Simulation summary

With RS-DDH, we obtain for Mg2GeTe4 (space group I-42m) a calculated energy gap of 1.9 eV.
In the lab, unstrained Np (β, P4/nmm) shows a band gap of 0 eV (metallic, no gap). With revTPSS, we obtain for tetragonal neptunium (space group P4/nmm) (+3% (001) biaxial strain, out-of-plane dimension fixed) a calculated energy gap of 0.0 eV.
Calculations on cubic Cs2AuRhCl6 (space group Fm-3m) with WC yield a calculated energy gap of 0.0 eV.
Calculations on SrReTeO6 (space group P312) with DFT-r2SCAN yield a calculated energy gap of 0.0 eV.
With DFT-PBEsol, we obtain for orthorhombic TaCu6Al5 (space group Cmmm) ((001)-plane biaxial strain: +2.4%) a calculated energy gap of 0.0 eV.
Calculations on NbS (space group P-6m2) (+1% biaxial strain in the (10-10) plane) with DFT-HSE06 yield a calculated energy gap of 0.0 eV.
Experiment gives Mo2C (Pbcn) a band gap of 0 eV (alpha-Mo2C, orthorhombic, a metal, no gap). With DFT-HSE06, we obtain for orthorhombic molybdenum hemicarbide a calculated energy gap of 0.0 eV.
With DFT-HSE06, we obtain for tetragonal Sr2Zn3Cd5 (space group P-4m2) a calculated energy gap of 0.0 eV.
With r2SCAN0, we obtain for triclinic GaB4As3PSb (space group P1) a calculated energy gap of 2.3 eV.
With r2SCAN+D3(BJ)-ATM, we obtain for C18H10Cl2O2S2 (space group P21/c) a calculated energy gap of 1.3 eV.
Calculations on hexagonal KZrCl3 (space group P63/mmc) (in the unit cell of KTiCl3) with TM yield a calculated energy gap of 0.0 eV.
With DFT (LDA), we obtain for Cu2CdGeTe4 (space group I-42m) (+3% shear strain between [110] and [001]) a calculated energy gap of 0.0 eV.
Calculations on monoclinic Pd4Au5 (space group C2/m) with HSEsol yield a calculated energy gap of 0.0 eV.
With PBEsol+DMFT, we obtain for hexagonal strontium nickelate (space group P63mc) a calculated energy gap of 2.0 eV.
With WC, we obtain for orthorhombic AtIBr2 (space group Cmc21) a calculated energy gap of 0.4 eV.
With HSE06+D3, we obtain for monoclinic C4Cl6Ge2O4Ru (space group P21/c) (P = 2 GPa) a calculated energy gap of 4.3 eV.
With BLYP, we obtain for YAgAl (space group C2/m) a calculated energy gap of 0.0 eV.
As measured, unstrained LaScO3 (Pnma) has a band gap of 6.0 eV (onset of optical conductivity). With DFT-HSE06, we obtain for rhombohedral lanthanum scandium oxide (space group R-3c) (in the unit cell of LaAlO3) a calculated energy gap of 6.3 eV.
Calculations on rhombohedral Y4Ti3O12 (space group R-3) (in the unit cell of La4Ti3O12) with DD-RSH-CAM yield a calculated energy gap of 5.1 eV.
With DFT-r2SCAN, we obtain for tetragonal Ti2MnIr2PdMg2 (space group P-4m2) a calculated energy gap of 0.0 eV.
With LDA (VWN), we obtain for TiSiO4 (space group Cmmm) a calculated energy gap of 1.0 eV.
Calculations on rhombohedral Ti2V2C3 (space group R3m) with MN15-L yield a calculated energy gap of 0.0 eV.
Calculations on tetragonal RbKBa2P2 (space group P-4m2) with DD-RSH-CAM yield a calculated energy gap of 1.9 eV.
Calculations on rhombohedral CaGe2P2 (space group R-3m) ((0001)-plane biaxial strain: -1.6%) with r2SCAN-L yield a calculated energy gap of 0.0 eV.